Crystal; Symmetry; Case; Method; Remark; Result; lab value
Zn₂Mg₂S₃Se; P3m1; +0.8% equibiaxial strain in (0001); PBEsol; -; mean atomic volume 21.9 Å3/atom; -
Sr2TiMnO6; Fm-3m; +2.4% biaxial strain in the (001) plane, other dimensions held; LDA; -; "max. atomic spin moment ms 2.532 Bohr magnetons; mean in-plane normal stress in the tension-positive convention 10.45 GPa"; -
TaNb5N6; Pmm2; -0.5% biaxial strain in the (100) plane; PET-OMat-S (machine-learned potential); -; "energy difference ΔE with respect to the unstrained lattice 1.302 meV per atom; mean in-plane normal stress in the tension-positive convention -3.747 GPa"; -
fluorite-type CuAl₂; Fm-3m; +1.5% equibiaxial strain in (001); EAM (force field); -; "energy difference ΔE with respect to the unstrained lattice 7.017 meV per atom; mean in-plane normal stress in the tension-positive convention 4.984 GPa"; -
PdCo; P-6m2; -; r²SCAN+rVV10; -; mean atomic volume 13.0 Å3/atom; -
ZrHf₂C₂N; P3m1; -; PBE; -; c-axis resistivity–mean free path product 23.45 10⁻¹⁶ Ω m²; -
CuMn₃F₈; P2/m; -; SevenNet-l3i5 (machine-learned potential); -; mean atomic volume 13.1 Å3/atom; -
ZrPt3Se5Te3; P3m1; -1% biaxial strain in the (0001) plane; PBE+D3(BJ); -; mean atomic volume 22.6 Å3/atom; -
In₄FeMnO₈; F-43m; +2% equibiaxial strain in (001); AM05; not the ground state; total magnetic moment per atom 0.65 μ_B/atom; -
Ni2AsSb; P-6m2; at 2 GPa; PBE; -; mean atomic volume 15.9 Å3/atom; -
WZnSr₂O₆; Fm-3m; at a pressure of 4 GPa; r²SCAN+rVV10; -; mean atomic volume 12.2 Å3/atom; WZnSr2O6 (Fm-3m) at ambient pressure: volume = 12.59 Å³/atom (diffraction)
Sn2AsBr; Pmn21; +2% biaxial strain in the (010) plane; rev-vdW-DF2; -; "lattice parameter a 4.265 Å; length of lattice vector b 11.37 Å; mass density 5.407 g/cm^3; mean nearest-neighbour (NN) spacing 2.788 Å; shortest bond length from Br to its first coordination sphere 2.925 Å; longest Br bond length in the first coordination shell 2.925 Å"; -